| Compound | Space group | System | Method | Remark | Highest phonon wavenumber at q = 0 (without LO–TO splitting) [1/cm] | observed |
|---|---|---|---|---|---|---|
| CsFr3H4Pt2 | No. 38 | +3% (100) biaxial strain, out-of-plane dimension fixed | DFT-HSE06 | without LO-TO splitting | 1928 | - |
| C3V4 | No. 12 | - | DFT-PBEsol | without LO-TO splitting | 734 | - |
| KNaO4Se | No. 82 | - | SevenNet-0 (machine-learned potential) | without LO-TO splitting | 814 | - |
| Al2OY4 | No. 139 | - | DFT-HSE06 | without LO-TO splitting | 438 | - |
| CaCl4Na2 | No. 12 | - | DFT-r2SCAN | without LO-TO splitting | 267 | - |
| BiIn | No. 136 | - | DFT-PBEsol | without LO-TO splitting | 152 | - |
| Rb3Al2GaBi3H3 | R3 | +2% uniaxial strain along [1-100] | DFT-r2SCAN | without LO-TO splitting | 1614 | - |
| Ir2PdGa3 | P4/mmm | +1.5% shear strain between [100] and [001] | DFT-PBEsol | without LO-TO splitting | 246 | - |
| AgCuInSc | No. 216 | biaxially strained by +2% in the (001) plane | DFT-r2SCAN | without LO-TO splitting | 218 | - |
| GaPd7 | No. 225 | in the unit cell of Pd7Sn | DFT-PBEsol | without LO-TO splitting | 224 | - |
| InOY2 | No. 166 | - | DFT-PBEsol | without LO-TO splitting | 363 | - |
| O2Si | No. 4 | under 8 GPa | DFT-PBEsol | without LO-TO splitting | 1263 | O2Si (P42/mnm) at ambient pressure: highest zone-centre phonon 966.2 cm⁻¹ (Raman) |
| Mg2O3Zn | No. 9 | - | DFT-r2SCAN | without LO-TO splitting | 554 | - |
| Ag2InLaO4 | No. 164 | - | SevenNet-0 (machine-learned potential) | without LO-TO splitting | 590 | - |
| white P | No. 2 | under 1 GPa | r2SCAN+D3(BJ) | without LO-TO splitting | 622 | P (orthorhombic A17 black phosphorus, Cmce) at ambient pressure: highest zone-centre phonon 467 cm⁻¹ (Raman) |
| GaLaPdY | No. 38 | - | DFT-PBEsol | without LO-TO splitting | 178 | - |